DFT results

Experiment gives ThGe (Fm-3m) a volume of 27.63 Å³/atom (diffraction). ThGe [Fm-3m] was studied in PBEsol, at 300 K with vibrations, where its PBEsol volume at 300 K including vibrational effects equals 27.36 Å3/atom.